Calculated properties

tetragonal GaAl2N3 in I4/mmm; DFT-PBEsol (remark: without LO-TO splitting); highest phonon wavenumber at q = 0 (without LO–TO splitting) 708 cm⁻¹
L11 PtCu in R-3m; DFT-r2SCAN (remark: without LO-TO splitting); highest phonon wavenumber at q = 0 (without LO–TO splitting) 241 cm⁻¹
hexagonal Nb2HfC in P6_3/mmc; DFT-PBEsol (remark: without LO-TO splitting); highest phonon wavenumber at q = 0 (without LO–TO splitting) 632 cm⁻¹
tetragonal Bi2O2Se in I4/mmm, under biaxial strain of +0.75% in the (001) plane; DFT-PBEsol (remark: without LO-TO splitting); highest phonon wavenumber at q = 0 (without LO–TO splitting) 424 cm⁻¹
hcp Mg in P63/mmc, +0.5% biaxial strain in the (0001) plane; PBE+D3 (remark: without LO-TO splitting); highest phonon wavenumber at q = 0 (without LO–TO splitting) 261 cm⁻¹; vs experiment: unstrained Mg (hcp, P63/mmc): highest zone-centre phonon = 7.23 THz (290 K, Γ3+ mode, from force-constant fit to measured phonon data)
ceria (CeO2) in Fm-3m, +2% biaxial strain in the (001) plane; SevenNet-0 (machine-learned potential) (remark: without LO-TO splitting); highest phonon wavenumber at q = 0 (without LO–TO splitting) 423 cm⁻¹; vs experiment: unstrained CeO2 (cubic fluorite, Fm-3m): highest zone-centre phonon = 462 cm⁻¹ (powder, Raman spectroscopy)
rhombohedral ordered Mg0.5Zn0.5O in R-3m, under biaxial strain of -0.75% in the (11-20) plane; DFT-PBEsol (remark: without LO-TO splitting); highest phonon wavenumber at q = 0 (without LO–TO splitting) 542 cm⁻¹
tetragonal ordered Cd0.5Zn0.5O in P-4m2; DFT-PBEsol (remark: without LO-TO splitting); highest phonon wavenumber at q = 0 (without LO–TO splitting) 495 cm⁻¹